First-principles data

r2SCAN+D3(BJ) gives SnAl$_2$ZnN$_4$ in No. 82 (remark: doubtful: it includes the strain energy of another functional's geometry) a formation energy of -0.89 eV atom⁻¹.
DFT (PBEsol) gives Al$_2$B$_4$N$_5$As in No. 146 a compression modulus of 201 GPa.
HSE06 hybrid DFT predicts that TiHfSi in No. 129 (ε_[110] = +2.4%, uniaxial) (remark: without LO-TO splitting) has a highest-frequency Γ mode without LO–TO splitting of 362 1/cm.
OFR2 gives Al$_2$TaTi$_3$N$_2$ in No. 156 an average volume per atom of 13.1 Å³/atom.
r2SCAN+rVV10 gives ZrVO4 in Pc an average volume per atom of 10.6 Å³/atom.
DD-r2SCANH predicts that NaK2F3 in I4/mmm has a computed smallest valence-to-conduction band gap at the same k-point of 12.07 eV.
DFT-LDA gives Co2Ni3Ag in P4/mmm a total magnetic moment per atom of 0.91 μ_B/atom.
r2SCAN meta-GGA predicts that Cu$_2$BaAs$_2$ in No. 129 (cell parameters taken from BaCu$_2$Sb$_2$) has a density of states N(E) averaged over approximately E$_F$ ± 0.2 eV of 0.415 states/eV per atom.
MACE-MPA-0 (machine-learned potential) gives Sn$_3$CuBa in No. 107 ((100) in-plane biaxial strain of +1%) a ΔE vs. the undeformed cell of 0.842 meV atom⁻¹ and a half-trace of the in-plane stress tensor (compression negative) of 0.482 GPa.
HISS gives V$_4$W$_2$ZrHfGe$_4$ in No. 107 a computed electronic band gap of 0.00 eV.
HSE06 hybrid DFT gives Bi$_2$SrBaNa$_2$ in No. 115 (remark: without LO-TO splitting) a highest-frequency Γ mode without LO–TO splitting of 155 1/cm.
r2SCAN meta-GGA predicts that Pt$_2$Ta in No. 139 has an average volume per atom of 16.2 Å³/atom. As measured, Pt2Ta (Cmcm) has a volume of 15.90 Å³/atom (diffraction).
PET-MAD-S 1.6 (machine-learned potential) gives PdMo$_2$Nb$_3$ in No. 123 a formation energy of -0.18 eV atom⁻¹.
r2SCAN meta-GGA gives Zn$_3$MgCa$_2$ in No. 166 an average volume per atom of 21.5 Å³/atom.
HISS+SOC gives MgTi3N in Pm-3m a density of states N(E) averaged over approximately E$_F$ ± 0.2 eV of 0.485 states/eV per atom.
DFT (PBEsol) gives Cu$_3$W in No. 194 an average volume per atom of 12.5 Å³/atom.
HSE06 hybrid DFT gives MoPd$_4$ in No. 166 (remark: doubtful: it includes the strain energy of another functional's geometry) a formation energy of 0.02 eV atom⁻¹.
DFT (PBEsol) gives ZnMgSe$_2$ in No. 122 a compression modulus of 55 GPa.
r2SCAN meta-GGA predicts that Rb2AgAlBr6 in Fm-3m has a static k value of 10.8.
SevenNet-0 (machine-learned potential) predicts that Al$_3$GaP$_2$As$_2$ in No. 160 (cell parameters taken from GaAl$_3$P$_2$Sb$_2$) has a lowest Γ-point phonon frequency excluding acoustic modes (imaginary reported as negative) of 63.62 1/cm.
PBEsol+DMFT gives TiSiP$_2$ in No. 6 a computed electronic band gap of 0.00 eV.
WC predicts that GaLiTe$_2$ in No. 156 has a density of states N(E) averaged over approximately E$_F$ ± 0.2 eV of 0.261 states/eV per atom and an avg. Fermi velocity v$_F$ of 3.697 10⁵ m/s.
PBEsol+U predicts that Cs2PuCl6 in P-3m1 has a total magnetic moment per atom of 0.44 μ_B/atom.
optPBE-vdW predicts that Ru$_4$NbHfTi$_2$ in No. 123 has an average volume per atom of 15.7 Å³/atom.